First-principles data

Calculations on the (100) surface of AgAl5 (C2/m) (7.0 Å film) with MACE-MPA-0 (machine-learned potential) yield a surface energy of 0.70 J/m². With PW91, we obtain for the (110) face of cubic Ni2MnIn (Fm-3m) (8.6 Å thick) a density of states within about 0.2 eV of the Fermi level of 0.661 states/eV per atom, a spin polarisation near the Fermi level of -24.25 % and a largest spin moment on one atom of 3.743 μB. Calculations on the (001) face of monoclinic Pd2TeS3 (P21) (12.4 Å thick) with DFT-PBE (remark: doubtful: the cells may differ in a second way, such as a distortion that only some of them made, so their differences needn't come from the stated change) yield a mean distance to the nearest neighbour of 2.335 Å, a distance between the film's outermost nuclei of 11.78 Å and a shortest distance between two atoms of 2.094 Å. With SCAN, we obtain for the (11-20) face of trigonal InAlSb2 (P3m1) (6.7 Å thick) an electron affinity of 4.49 eV. With DFT (r2SCAN), we obtain for monoclinic Zr2SnPtS8 (C2/m) (remark: doubtful: the cell and its end members may not have kept one structure) an energy of mixing from ZrSnS4 and ZrPtS4 in the Imma structure of -6.774 meV/atom. Experiment gives SrF2 (fluorite, Fm-3m) a surface energy of 0.356 J/m² (controlled cleavage). Calculations on the (110) surface of cubic SrF2 (Fm-3m) (8.2 Å film) with DFT-PBEsol yield a surface energy of 0.57 J/m². With DFT-PBEsol, we obtain for rhombohedral Sc2InAlO6 (R3) a lattice constant a of 5.229 Å and a lattice constant c of 13.97 Å. In experiments on CaAs2O6 (P-31m), a = 4.826, c = 5.082 Å (powder X-ray diffraction). Calculations on trigonal CaAs2O6 (P-31m) with DFT (r2SCAN) yield a density of 4.568 g/cm³, a mean distance to the nearest neighbour of 1.898 Å, a lattice constant a of 4.848 Å, a lattice constant c of 5.108 Å and a mean distance from As to its 6 nearest neighbours of 1.837 Å.